First-principles data

With GGA-PBE, we obtain for F substituting for O (next to 3 Mg and 1 Zn) in MgZnO2 [R3m] (under +3% of biaxial strain in the (0001) plane ({111} on the underlying cubic axes), 7.14% F) a calculated largest energy gap near the Fermi level of 1.320 eV and a calculated electronic gap between occupied and empty levels of 0.000 eV. When Mg0.5Zn0.5O (alloy) is measured, the band gap is 4.5 eV (film). With GGA-PBE, we obtain for a nanosheet of Bi$_2$Te$_3$ a calculated largest energy gap near the Fermi level of 1.033 eV and a calculated electronic gap between occupied and empty levels of 1.033 eV. Calculations on ZnBaAsF [P4/nmm, tetragonal] with GGA-PBE yield a calculated largest energy gap near the Fermi level of 0.474 eV and a calculated electronic gap between occupied and empty levels of 0.474 eV. Calculations on a Bi substitutional on S (Bi$_\text{S}$) in Li$_2$S [Immm, orthorhombic] (under +3.6% of biaxial strain in the (110) plane, 1 in 8) with SCAN yield a calculated largest energy gap near the Fermi level of 1.430 eV and a calculated electronic gap between occupied and empty levels of 0.000 eV. Calculations on NbLi$_2$SbO$_6$ [R3, rhombohedral] with HSE06@PBE yield a calculated largest energy gap near the Fermi level of 4.462 eV and a calculated electronic gap between occupied and empty levels of 4.462 eV. Calculations on the neutral Mg vacancy (V$_\text{Mg}$) (site 2 of 3) in Zn$_4$CdMg$_3$O$_8$ [Pm, monoclinic] (32-atom cell) with GGA-PBE yield a calculated largest energy gap near the Fermi level of 1.473 eV and a calculated electronic gap between occupied and empty levels of 0.000 eV. With GGA-PBEsol, we obtain for the neutral Sc vacancy (V$_\text{Sc}$) in AlScCTe [R3m, rhombohedral] (28-atom cell) (remark: doubtful) a calculated largest energy gap near the Fermi level of 0.261 eV. Calculations on the neutral Se vacancy (V$_\text{Se}$) (site 4 of 4) in MoSSe [P3m1, trigonal] (36-atom cell) with LAK yield a calculated largest energy gap near the Fermi level of 0.354 eV and a calculated electronic gap between occupied and empty levels of 0.354 eV. Measurements on MoSSe (P3m1) find an optical gap of 1.78 eV (film, 1 layer, 0 K, photoluminescence of the neutral exciton).